Computed values

Formula & Space group & System & measured & Theory & Volume [Å³/atom] \\
\hline
TlHF2 & R-3m, #166 & +0.5% axial strain in the [0001] direction & - & GGA-PBEsol & 19.3 \\
Mg2Ir3Sb & P-3m1, #164 & - & - & r2SCAN meta-GGA & 15.4 \\
TiAg2Al & Fm-3m & - & - & r2SCAN meta-GGA & 16.4 \\
chalcopyrite magnesium germanium phosphide & - & - & - & SevenNet-0 (machine-learned potential) & 22.6 \\
RbNa2SbO4 & I-42m & +3% biaxial strain in the (001) plane & - & GGA-PBEsol & 17.5 \\
MgPdCuSi & F-43m, #216 & - & - & GGA-PBEsol & 13.7 \\
zircon-type LuPO4 & I41/amd & at 8 GPa & LuPO4 (I41/amd) at ambient pressure: volume 11.44 Å³/atom (298 K, diffraction) & r2SCAN meta-GGA & 11.0 \\
LuScIn4S8 & C2/m, #12 & - & - & r2SCAN meta-GGA & 23.9 \\
Ta6O & C2/m, #12 & - & - & r2SCAN meta-GGA & 16.3 \\
CaF2-type iron disilicide & - & -1% equibiaxial strain in (111) & unstrained FeSi2 (P4/mmm): volume 12.47 Å³/atom (diffraction) & HSEsol & 12.3 \\
ZrReSi & P-62m & - & - & MACE-MPA-0 (machine-learned potential) & 16.2 \\
InGa2Te2Se & Cm, #8 & +1.5% equibiaxial strain in (001) & - & r²SCAN+D3(BJ) & 31.3 \\